Compound  Space group  Case  Method  Formation energy [eV atom⁻¹]  measured
ReAgBa2O6  No. 87  -  r²SCAN  -2.22  -
KAuIn3Pb  Cmcm  -  r²SCAN  -0.28  -
V7BiSr8K8O32  No. 1  -  r²SCAN  -2.72  -
WHf3C4  No. 221  -  r²SCAN  -0.75  -
Sn2TlKO3  No. 198  -  r²SCAN  -1.32  -
SrCaFeAlO5  P212121  -  r²SCAN  -2.84  -
Sn3IrBa  No. 107  -  r²SCAN  -0.58  -
W4N71H  No. 1  -  HSE06+D3  0.65  -
GaRu7Fe6  No. 148  -  r²SCAN  -0.03  -
Zr3Ti3W4Se6S14  P3  -  r2SCAN+rVV10  -1.28  -
Sn4Li12H  No. 6  without spin polarization  r²SCAN  -0.37  -
BaV4Sb2O16  P-3  -  r2SCAN+rVV10  -2.32  -
RhTiAs  No. 62  -  r²SCAN  -0.97  -
TaGaAs  I4/mmm  -  r²SCAN  -0.35  -
Ta2WB2C2  P-6m2  -  r²SCAN  -0.55  -
N2H8CsAgZn4F12  No. 6  -  r²SCAN  -1.81  -
Rh8Lu6O21  No. 15  -  r²SCAN  -2.11  -
Cs3Ta2As4O12Cl  C2/m  -  r²SCAN  -2.08  -
Cu5Si  P-62m  -  r²SCAN  -0.05  -
AcRhAsO  P4/nmm  -  GGA-PBEsol  -1.96  -
cerium(IV) germanate  No. 141  -  r²SCAN  -2.73  -
lead(II) selenate  No. 88  -  r²SCAN  -1.03  PbSeO4 (P21/c): formation enthalpy -609.2 kJ/mol (298 K)
Pd2HoSi  No. 62  -  r²SCAN  -1.03  -
Al4CO4  Cc  -  r²SCAN  -2.50  Al4CO4 (Cmc21): formation enthalpy -2303 kJ/mol (powder, 298.15 K, vapour pressure measurements)
Zn4PS2Br  No. 7  -  r²SCAN  -0.77  -
Mn2CrB3O9  No. 15  -  HSE  -2.26  -
YLa3Si4O13  No. 2  -  r²SCAN  -3.38  -
InMn4Cu7Ge4Se16  No. 1  -  HSE  -0.50  -
TaTc24Ge4  I-43m  no spin  r²SCAN  -0.02  -
Y3RuTe2  C2/m  -  r²SCAN  -1.10  -
P2O3  P-1  -  HSE06+D3  -1.69  P4O6 (monoclinic, P21/m): formation enthalpy -1640 kJ/mol (298 K)
RbHfZr4O2N4  P-6m2  -  r²SCAN  -2.14  -